stannite-type Cu<sub>2</sub>ZnGeTe<sub>4</sub>, under biaxial strain of +1% in the (110) plane
functional: PBEsol
V/N: 27.0 A^3/atom

AgCuS (Cmcm, No. 63)
functional: PBEsol
V/N: 17.6 A^3/atom
measured: volume = 18.00 Å³/atom (diffraction)

Ga<sub>2</sub>Al<sub>3</sub>P<sub>5</sub> (Cm, No. 8), uniaxially strained by +1.5% along [100]
functional: MACE-MPA-0+D3(BJ) (machine-learned potential)
V/N: 20.4 A^3/atom

PtCo<sub>5</sub>Al<sub>6</sub> (Cmmm, No. 65)
functional: PET-OMat-S (machine-learned potential)
V/N: 12.2 A^3/atom